Computed values

## AlCo2Si2 in P-3m1, Ge_Si defect, 1/18 substitution
BEEF-vdW results
density of states within about 0.4 eV of the Fermi energy: 0.358 states/eV per atom

## Al2PtSrSi in Fmm2
HSE06 results
density of states within about 0.4 eV of the Fermi energy: 0.279 states/eV per atom

## MgZn4S4Te in R3m
PBEsol+D3(BJ) results
heat of formation: -0.80 eV per atom

## (010) Hg2Cd2STe3 surface in Cm, film 11.2 angstroms in thickness
HSE06 results
VBM depth below vacuum: 5.68 eV

## La2Sb in P4/nmm
HSE03 results
density of states within about 0.2 eV of the Fermi energy: 0.913 states/eV per atom

## Ga7BAs4Sb4 in P1, Si_As defect (site 1 of 4), 1/8 substitution
r2SCAN results
lattice parameter along the a axis: 4.060 Å
b lattice parameter: 7.061 Å
lattice parameter c: 14.30 Å
doped-site bond distance d_avg, averaged over the 4 nearest neighbours: 2.374 Å
volume change per atom: -0.474 %

## (100) NiRu3Y4 surface in I4/mmm, film 9.5 angstroms in thickness
PET-OMat-S (machine-learned potential) results
surface formation energy: 1.36 J/m2

## CuNiTa in P-6m2
HSE06 results
remark: doubtful: it includes the strain energy of another functional's geometry
heat of formation: -0.02 eV per atom

## AuCsH3 in I4/mmm
PET-MAD-S 1.6 (machine-learned potential) results
bulk modulus: 16 GPa

## Fe3Mn in P4/mmm
PBEsol+DMFT results
largest local d moment surviving at long times in the paramagnet: 1.788 Bohr magnetons
largest instantaneous d-electron local moment: 2.598 Bohr magnetons

## Fe2Co3Ni4 in C2/m
r2SCAN results
mean atomic volume: 10.9 Å³ per atom

## Ta2Nb in P-3m1, (10-10) surface, 16.1 Å film
r2SCAN results
absorptance of the freestanding film at 193 nm: 25.38 %

## (100) Ni2YbGe2 surface in I4/mmm, film 8.0 angstroms in thickness
r2SCAN results
average nearest-neighbour interatomic distance: 2.428 Å
distance between the top and bottom atomic planes of the slab: 6.444 Å
minimum interatomic distance: 2.289 Å

## KFeF3 in Pm-3m
PBEsol+DMFT results
largest local d moment surviving at long times in the paramagnet: 3.912 Bohr magnetons
largest instantaneous d-electron local moment: 3.922 Bohr magnetons

## (100) arsenopyrite-type FeAsSe surface, film 10.7 angstroms in thickness
HSE06 results
E_vac − E_CBM: 4.42 eV

## (010) AlZn5Cu6 surface in Cmmm, film 6.3 angstroms in thickness
r2SCAN results
remark: doubtful
density of states within about 0.2 eV of the Fermi energy: 0.497 states/eV per atom

## YNiIn2 in Cmcm, Zn substituting for Ni, 1 in 8
LDA results
remark: doubtful: it includes the strain energy of another functional's geometry
substitution energy: 0.36 eV

## Al11Hf5 in P4mm, Ni_Al defect (site 2 of 7), 1/22 substitution
PBEsol results
density of states within about 0.4 eV of the Fermi energy: 0.394 states/eV per atom

## alpha-stannous selenide, 2D slab, 3-layer slab
LDA results
E_vac − E_CBM: 4.00 eV
expt.: SnSe (orthorhombic (GeS-type, Pnma)): electron affinity = 4.03 eV ((100) face, photoemission plus optical absorption)

## Sn4TiS5Se5 in Cm
LDA results
remark: doubtful: the gap is so narrow that the bands may be crossed or inverted
computed electronic band gap: 0.06 eV

## GaPt2Ti3 in P4/mmm, neutral Ga_Pt defect, 24-atom cell, chemical potentials of the pure elements
r2SCAN+SOC results
defect formation energy: 0.78 eV

## Ta2V3Mo in R-3m, Nb substituting for V, 1 in 12
r2SCAN results
lattice parameter along the a axis: 5.118 Å
lattice parameter c: 12.41 Å
doped-site bond distance d_avg, averaged over the 6 nearest neighbours: 2.597 Å
volume change per atom: 1.480 %

## GaCuNiSr in R3m, Li_Cu defect, 1/8 substitution
vdW-DF-cx results
remark: doubtful: it includes the strain energy of another functional's geometry
substitution energy: 0.13 eV

## TlSe-type GaInSe2
HSE06 results
density of states within about 0.4 eV of the Fermi energy: 0.103 states/eV per atom

## NbMoS2Se2 in Pm, P substituting for Se (site 4 of 4), 1 in 8
HSE06+D3(BJ) results
substitution energy: 1.73 eV

## InPdZrMg in F-43m
PBEsol+DMFT results
largest local d moment surviving at long times in the paramagnet: 0.006 Bohr magnetons
largest instantaneous d-electron local moment: 0.713 Bohr magnetons
ratio of the quasiparticle effective mass to the band mass: 1.007

## Fe4HfGe2 in P4_2/mnm
PBEsol results
net spin moment: 0.52 Bohr magnetons per atom

## (100) NiRh surface in I4_1/amd, film 3.6 angstroms in thickness
LDA results
net spin moment: 0.28 Bohr magnetons per atom

## (010) Au5Hf surface in Cmmm, film 6.0 angstroms in thickness
r2SCAN+SOC results
computed electronic band gap: 0.00 eV

## Fe5Al8 in I-43m, Pd substituting for Al (12-fold site), 1 in 16
HSE06 results
remark: doubtful
net spin magnetization integrated over the cell: 20.23 Bohr magnetons

## (110) RhNb4Ta3 surface in P4/mmm, film 11.5 angstroms in thickness
r2SCAN+SOC results
density of states within about 0.2 eV of the Fermi energy: 1.101 states/eV per atom

## Rb2NaP in P63/mmc, neutral Na vacancy, 32-atom cell, from the pure elements
PET-OMat-S (machine-learned potential) results
defect formation energy: 0.94 eV